lanthanum niobate [P2/c] by M06-SX -> computed smallest valence-to-conduction band gap at the same k-point 5.898 eV [measured: LaNbO4 (monoclinic fergusonite, C2/c): band gap = 4.35 eV (powder, UV-vis diffuse reflectance)]
Rh<sub>5</sub>Zn [P4/mmm], +0.8% (001) biaxial strain by PBEsol -> lowest zone-centre optic mode frequency (negative when imaginary) 92.49 cm^-1
PtAl<sub>4</sub>Sn [P4/mmm], lattice fixed to that of PtAl<sub>4</sub>Ge by WC -> density of states within about 0.2 eV of the Fermi energy 0.224 states/eV per atom
Ag<sub>4</sub>RhNi [I422] by AM05 -> net magnetic moment μ 0.14 μ_B/atom